evGW0@PBEsol predicts that triclinic ordered LiAl0.25Ga0.75O2 (space group P1, #1) has a calculated E_g (direct) of 6.364 eV.
PET-OMat-S (machine-learned potential) predicts that Ti5Cd2 (space group C2/m) has a formation energy of 0.05 eV/atom.
r2SCAN+D4 predicts that monoclinic C6N6O3 (space group P21, #4) (6 GPa) has a V/N of 10.2 Å^3/atom.
optB88-vdW predicts that rhombohedral barium strontium rhodium germanide BaSrRhGe (space group R3m, #160) (remark: doubtful) has an average Fermi velocity of 2.201 10⁵ m/s.
BLYP gives cubic silver thallium hafnium sulfide Ag3TlHfS4 (space group P-43m, #215) a conduction-band effective mass of 0.49 m_e.
SevenNet-l3i5 (machine-learned potential) predicts that LaMn2 (space group Fd-3m) (remark: not the ground state) has a VRH shear modulus G of 7.55 GPa, a Hill Young's modulus E_H of 22.08 GPa, an elastic stiffness constant C11 of 107.0 GPa, an elastic stiffness constant C12 of 91.75 GPa, an elastic stiffness constant C44 of 7.49 GPa and a Poisson's ratio (Voigt–Reuss–Hill average) of 0.462.
r2SCAN gives tetragonal Cu2AgPS4 (space group I-42m, #121) a V/N of 18.4 Å^3/atom.
TPSS predicts that orthorhombic Ge2HfSiO8 (space group Pmmm, #47) has a calculated E_g (direct) of 1.897 eV.
r2SCAN gives B19 Mg0.5Cd0.5 a density of states N(E) averaged over approximately E_F ± 0.2 eV of 0.264 states/eV per atom, an average Fermi velocity of 10.03 10⁵ m/s, a VRH shear modulus G of 24.59 GPa, a Hill Young's modulus E_H of 63.62 GPa, a Poisson's ratio (Voigt–Reuss–Hill average) of 0.294 and a v_L (polycrystal) of 3.931 km s⁻¹.
r2SCAN predicts that rhombohedral sodium strontium beryllium fluoride Na2SrBe2F8 (space group R-3m, #166) (+1.2% [11-20]/[1-100] shear strain) (remark: doubtful) has a hole conductivity effective mass (directional harmonic mean) of 4.954 m_e.
PBEsol gives beta-Co a V/N of 10.4 Å^3/atom. Experiment gives Co (Fm-3m) a volume of 11.13 Å³/atom (291 K, diffraction).
PET-OMat-S (machine-learned potential) predicts that Sc2PdAg (space group Fm-3m) has a bulk modulus B_0 of 93 GPa.
HSE06 gives orthorhombic Au-Cu compound Au7Cu (space group Fmmm, #69) a density of states N(E) averaged over approximately E_F ± 0.2 eV of 0.234 states/eV per atom.
r2SCAN predicts that Pr2Zr2O5S2 (space group I4/mmm) (+3% biaxial strain in the (001) plane) has a largest on-site spin moment of 1.860 Bohr magnetons and a mean in-plane stress (negative in compression) of 6.189 GPa.
r2SCAN predicts that trigonal Mo3NbCN3 (space group P3m1, #156) (ε_biax = +2.4% in the (0001) plane, all other strains zero) (remark: doubtful) has an elastic strain energy of 27.14 meV atom⁻¹.
HSE06+D3 gives triclinic C6H8B2O4 (space group P-1, #2) a V/N of 8.9 Å^3/atom. Experiment gives C6H8B2O4 (P-1) a volume of 9.30 Å³/atom (293 K, diffraction).